First-principles data

formula, symmetry, theory, result, experimental value
La₃Au₂N, C2/c, r²SCAN, "electrons per atom (filled shells, N 2p) 3.8; band centre from the Fermi level (filled shells, N 2p) -3.14 eV", -
AuAsTe₄, C2/m, r²SCAN+rVV10, interband ε2 (0.5 eV) 154; interband ε2 (0.75 eV) 129; interband ε2 (1 eV) 71; interband ε2 (1.25 eV) 36; interband ε2 (1.5 eV) 19; interband ε2 (2 eV) 9.9, -
W2NiRh, Pmm2, r²SCAN, "electrons per atom (filled shells, W 5d) 5.0; band centre from the Fermi level (filled shells, W 5d) -2.84 eV; electrons per atom (filled shells, Ni 3d) 8.8; band centre from the Fermi level (filled shells, Ni 3d) -2.20 eV; electrons per atom (filled shells, Rh 4d) 8.2; band centre from the Fermi level (filled shells, Rh 4d) -3.51 eV", -
CdSe (cadmium selenide), I4/m, r²SCAN+rVV10, volume 34 Å³/atom, CdSe (P63mc): volume 28.05 Å³/atom (diffraction)
Y₁₂Co₅Bi, Immm, r²SCAN, formation energy -0.2 eV/atom, -
TiNiCuGa, F-43m, r²SCAN, mean Bader basin volume (Ti) 9.7 Å³; mean Bader basin volume (Ni) 14.3 Å³; mean Bader basin volume (Cu) 13.2 Å³; mean Bader basin volume (Ga) 13.9 Å³, -
FeNi₆Cu, P-6m2, r²SCAN, site moments (Fe) 3.16 μB, -
LaMn₂Ge₂, I4/mmm, r²SCAN, bulk modulus 79 GPa, -